Simulation summary

According to PBE, AgScTe2 in P4/mmm (at 1 GPa) has an a-axis lattice constant of 4.189 Å, a lattice parameter c of 5.898 Å, a ρ of 6.546 g/cm3 and a mean nearest-neighbor separation of 2.949 Å.
At the r²SCAN level, CaZn₃O₄ in #38 (-2% biaxial strain in the (010) plane) shows an a-axis lattice constant of 3.314 Å, a cell length b of 8.030 Å, a lattice parameter c of 8.091 Å, a ρ of 4.630 g/cm3, a mean nearest-neighbor separation of 1.970 Å and a shortest O–neighbor distance in the first coordination shell of 1.935 Å.
According to PBEsol, wurtzite CdSe in #186 (+1% uniaxial strain along [0001]) has an a-axis lattice constant of 4.282 Å, a lattice parameter c of 7.082 Å, a ρ of 5.651 g/cm3, a mean nearest-neighbor separation of 2.631 Å, a shortest Cd–neighbor distance in the first coordination shell of 2.631 Å and a d_max from Cd to its first coordination shell of 2.641 Å. Experiment gives unstrained CdSe (P63mc) a density of 5760 kg/m³. Experiment gives unstrained CdSe (hexagonal, P63mc) a = 4.309, c = 7.021 Å.
At the r²SCAN+D3(BJ) level, Pt₄SSe₄Te₃ in #6 shows an a-axis lattice constant of 6.627 Å, a cell length b of 3.843 Å, a lattice parameter c of 10.32 Å, a ρ of 9.544 g/cm3, a mean nearest-neighbor separation of 2.541 Å and a lattice parameter β (conventional cell) of 90.20 degrees.
At the PBEsol level, cubic perovskite PbZrO₃ shows an a-axis lattice constant of 4.140 Å, a ρ of 8.105 g/cm3 and a mean nearest-neighbor separation of 2.242 Å. In the lab, PbZrO3 (Pm-3m) shows a = 4.16 Å (cubic perovskite, paraelectric, 523 K) and a density of 7.9826 g/cm³ (cubic perovskite, 520 K, X-ray density from lattice constant).
According to PBE, Zr₉Fe₇Ga₁₄ in #225 has an a-axis lattice constant of 12.65 Å.
At the r²SCAN level, Pd₇Ga₃ in #12 (-1% biaxial strain in the (001) plane) shows an a-axis lattice constant of 13.49 Å, a cell length b of 4.027 Å, a lattice parameter c of 5.533 Å, a ρ of 10.90 g/cm3, a mean nearest-neighbor separation of 2.525 Å and a shortest Ga–neighbor distance in the first coordination shell of 2.504 Å. As measured, Pd7Ga3 (C2/m) has a = 13.595, b = 4.055, c = 5.443 Å (powder XRD, on the paper's own axes).
According to PBEsol, ScInN2 in P3m1 has an a-axis lattice constant of 3.536 Å, a lattice parameter c of 5.461 Å, a ρ of 5.274 g/cm3, a mean nearest-neighbor separation of 2.111 Å, a shortest N–neighbor distance in the first coordination shell of 2.094 Å and a d_max from N to its first coordination shell of 2.178 Å.
At the LDA level, Hg₆S₂SeTe₃ in #8 (+1% biaxial strain in the (001) plane) shows an a-axis lattice constant of 16.33 Å, a cell length b of 4.419 Å, a lattice parameter c of 10.29 Å, a ρ of 8.041 g/cm3, a mean nearest-neighbor separation of 2.623 Å and a shortest Se–neighbor distance in the first coordination shell of 2.637 Å.
According to PBEsol, In₃Al₃PAs₅ in #8 (-3% uniaxial strain along [001]) has an a-axis lattice constant of 18.23 Å, a cell length b of 4.142 Å, a lattice parameter c of 8.011 Å, a ρ of 4.676 g/cm3, a mean nearest-neighbor separation of 2.474 Å and a shortest In–neighbor distance in the first coordination shell of 2.561 Å.
At the LDA level, KHF₂ in #140 shows an a-axis lattice constant of 5.462 Å, a lattice parameter c of 6.507 Å, a ρ of 2.672 g/cm3, a mean nearest-neighbor separation of 1.519 Å, a shortest F–neighbor distance in the first coordination shell of 1.143 Å and a d_max from F to its first coordination shell of 1.143 Å. When KHF2 (I4/mcm) is measured, a = 5.681, c = 6.824 Å (tetragonal) and the density is 2.37 g/cm³ (α, relative density).
At the PBEsol level, Cs₂CuBiCl₆ in #225 (at 4 GPa) shows an a-axis lattice constant of 10.06 Å, a ρ of 4.898 g/cm3 and a mean nearest-neighbor separation of 2.639 Å.
According to PBEsol, PtNiSi in #216 has an a-axis lattice constant of 5.544 Å, a ρ of 10.98 g/cm3 and a mean nearest-neighbor separation of 2.401 Å.
According to PBEsol, ZrTi₂CrC₄ in #12 has an a-axis lattice constant of 10.15 Å, a cell length b of 3.087 Å, a lattice parameter c of 5.286 Å, a ρ of 5.830 g/cm3, a mean nearest-neighbor separation of 2.134 Å and a lattice parameter β (conventional cell) of 99.41 degrees.
According to PBEsol, Fe₃PtNi₈ in #12 has an a-axis lattice constant of 8.685 Å, a cell length b of 5.018 Å, a lattice parameter c of 6.116 Å, a ρ of 10.37 g/cm3, a mean nearest-neighbor separation of 2.466 Å and a lattice parameter β (conventional cell) of 90.00 degrees.
At the PBE level, Li₂TaSbO₆ in #146 shows an a-axis lattice constant of 5.188 Å, a lattice parameter c of 13.81 Å, a ρ of 6.384 g/cm3, a mean nearest-neighbor separation of 1.983 Å, a shortest Sb–neighbor distance in the first coordination shell of 1.983 Å and a d_max from Sb to its first coordination shell of 2.028 Å.